Compound, Symmetry, System, measured, Functional, Remark, Result
ordered Ga4Sn0.5Ge0.5O8, "P-1, no. 2", -, -, MACE-MPA-0+D3(BJ) (machine-learned potential), without LO-TO splitting, highest optical phonon frequency at Γ 742 cm-1
PbFCl-type CaHBr, -, -, -, GW (G0W0 from PBE), -, theoretical bandgap energy 6.2 eV
tetragonal KHF2, -, -, "refractive index 1.352 (at 589 nm, middle principal value)", GGA-PBE, -, lowest Γ-point phonon frequency excluding acoustic modes (imaginary reported as negative) 102.2 cm-1; average ε∞ 1.874; directionally averaged long-wavelength refractive index 1.369; signed birefringence (nε − nω) -0.025
ordered AlAs0.125P0.125Sb0.75, "Amm2, no. 38", -, -, r²SCAN, -, a 8.542 Å; b-axis lattice constant 8.523 Å; cell length c 12.03 Å; density ρ 3.990 g/cc; mean nearest-neighbour (NN) spacing 2.548 Å; minimum first-shell distance around P 2.413 Å
2H-WSe2, -, under 6 GPa pressure, "WSe2 (2H, P63/mmc) at ambient pressure: band gap 1.2 eV (bulk, indirect)", GW (G0W0 from PBE), -, theoretical bandgap energy 0.9 eV
Co3NiSi4, "R3, no. 146", under 8 GPa pressure, -, GGA-PBE, -, volumetric change -3.415 %
LaBiSc2O6, "P3m1, no. 156", -, -, SevenNet-l3i5 (machine-learned potential), -, lowest Γ-point phonon frequency excluding acoustic modes (imaginary reported as negative) 47.34 cm-1
ZrRuN2, P3m1, at 10 GPa, -, rSCAN, -, density of electronic states g(E) within roughly 0.2 eV on either side of the Fermi level 0.390 states/eV per atom
antifluorite Li2Te, "Fm-3m, no. 225", -, -, GGA-PBE, -, theoretical bandgap energy 2.5 eV
tetragonal SrTiO3, "I4/mcm, no. 140", -, "band gap 3.26 eV (perovskite, single crystal, 3 K, optical absorption)", PBEsol+U, -, theoretical bandgap energy 2.3 eV
PbAl2TiO6, "P4/mmm, no. 123", under 10 GPa pressure, -, GGA-PBE, -, a 3.652 Å; cell length c 7.332 Å; density ρ 6.876 g/cc; mean nearest-neighbour (NN) spacing 1.958 Å; minimum first-shell distance around Pb 2.583 Å; distance from lead to the furthest atom in its first coordination sphere 2.788 Å
ordered In0.75Ga0.25As, "P-43m, no. 215", constrained to the In3GaSb4 lattice, -, PET-OMAD-S (machine-learned potential), without LO-TO splitting, highest optical phonon frequency at Γ 169 cm-1